Formula & Symmetry & Case & Method & Result & experimental value \\
\hline
C$_{14}$H$_8$Fe$_2$N$_6$O$_4$S$_4$ & P$\bar{1}$, triclinic & at 4 GPa & HSE06+D3 & volume 10.8 A^3/atom & C14H8Fe2N6O4S4 (P-1) at ambient pressure: volume = 12.81 Å³/atom (273 K, diffraction) \\
TaMoCN & P3m1, trigonal & - & PET-OMat-S (machine-learned potential) & volume 10.8 A^3/atom & - \\
CaMn$_2$C$_2$ & Fddd, orthorhombic & spins ferromagnetic & v2-sregTM & electronic density of states near the Fermi level (within about 0.2 eV) 0.445 states/eV per atom; spin polarisation in the vicinity of the Fermi level -47.63 %; max. atomic spin moment m$_s$ 1.033 μ_B & - \\
BaZnO2 & P3121 & -1.6% biaxial strain in the (10-10) plane & mBJ & m$_e$* 0.46 m_0 & - \\